Task: estimate the HSE06 result for KInAs in C2/m (on the lattice of RbInAs).
Answer: computed direct gap E_g,dir 1.039 eV

Q: What does HSE06 give for BeGa2Te4 in I-4 (-1% biaxial strain in the (001) plane)?
A: The computed direct gap E_g,dir is 1.909 eV, the hole conductivity effective mass (directional harmonic mean) is 0.260 m0, the E_strained − E_unstrained is 1.369 meV atom⁻¹ and the ⟨σ_∥⟩ (tension positive) is -0.732 GPa.

Task: estimate the HSE06+D3(BJ) result for triclinic C13H17Cl2N5O2Pt in P-1.
Answer: computed direct gap E_g,dir 2.592 eV

Task: estimate the LDA result for Ga2TeSe in P-3m1 (at 2 GPa) (remark: doubtful: the gap is so narrow that the bands may be crossed or inverted).
Answer: computed direct gap E_g,dir 0.239 eV
Experimentally, GaTe0.5Se0.5 (alloy, monoclinic, C2/m) has a band gap of 1.8 eV (nanostructure, photoluminescence).

Task: estimate the HSE06 result for tetragonal CuZnHgBSe4 in I-4 ([100] axis strained uniaxially by -1%).
Answer: computed direct gap E_g,dir 1.328 eV and hole conductivity effective mass (directional harmonic mean) 0.314 m0

Task: estimate the HSE06+D3(BJ) result for orthorhombic tin monoxide in Pmn21 ((100) in-plane biaxial strain of -1.5%, no out-of-plane cell relaxation).
Answer: computed direct gap E_g,dir 2.424 eV and hole conductivity effective mass (directional harmonic mean) 0.706 m0
When unstrained SnO (P4/nmm) is measured, the smallest direct gap is 2.27 eV.

Task: estimate the r2SCAN result for monoclinic RbInI4O12 in C2.
Answer: computed direct gap E_g,dir 3.634 eV

Q: What does GW (G₀W₀@PBEsol) give for AgH4C2N3O2 in P21/c?
A: The computed direct gap E_g,dir is 4.225 eV.